alpha-tricadmium tellurate, (010) plane strained biaxially by +3%; DFT (PBEsol); length of lattice vector a 5.682 Å; lattice parameter b 5.514 Å; lattice parameter c 10.06 Å; mass density 7.152 g cm⁻³; avg. NN distance r_NN 2.036 Å; shortest O–X distance (X in the first shell) 1.952 Å; vs measured: Cd3TeO6 (P21/c): a = 5.499, b = 5.639 Å (X-ray diffraction, on the paper's own axes)
Sn₂PbBaO₆ (Amm2, no. 38), (001) plane strained biaxially by -0.5%; DFT (PBEsol); longest O bond length in the first coordination shell 2.078 Å; out-of-plane strain ε_⊥ for the (001) orientation 0.351 %
ordered La₄N₂S₁.₅Se₁.₅ (Pm, no. 6), (001) plane strained biaxially by -0.75%; DFT (PBEsol); CBM effective mass 0.87 m_e
BaSrMoWO8 (I-4), on the lattice of BaCaMoWO8; DFT (PBE); CBM effective mass 2.22 m_e
aluminium nitride (P6₃/mmc, no. 194); rev-vdW-DF2; CBM effective mass 0.30 m_e
ordered Ge₀.₅Si₂.₅N₄ (I4̄, no. 82), (001) plane strained biaxially by +1%; HSE06@PBE; calculated direct band gap 5.309 eV
TiWO₄ (Imm2, no. 44); r²SCAN+D3(BJ)-ATM (remark: doubtful: it includes the strain energy of another functional's geometry); formation energy from the elements -2.44 eV per atom
ordered PbHf₀.₅Ti₀.₅O₃ (Amm2, no. 38); DFT (PBEsol); reciprocal of the direction-averaged inverse hole effective mass 0.540 m_e
wurtzite cadmium monosulfide (P6₃mc, no. 186); r²SCANh; calculated band gap 2.16 eV; vs measured: band gap 2.4 eV (greenockite)
Ga₂InP₂As (P3m1, no. 156), P = 4 GPa; r2SCAN meta-GGA; volumetric strain -4.726 %
Nb7Mn3Si8 (Cmmm); DFT (PBE); volume per atom 15.1 Å3/atom
ordered Sn₀.₅Si₁.₅GeC (Cm, no. 8); PET-OMat-S (machine-learned potential); arithmetic mean of the Voigt and Reuss shear moduli 64.55 GPa; E_VRH 159.6 GPa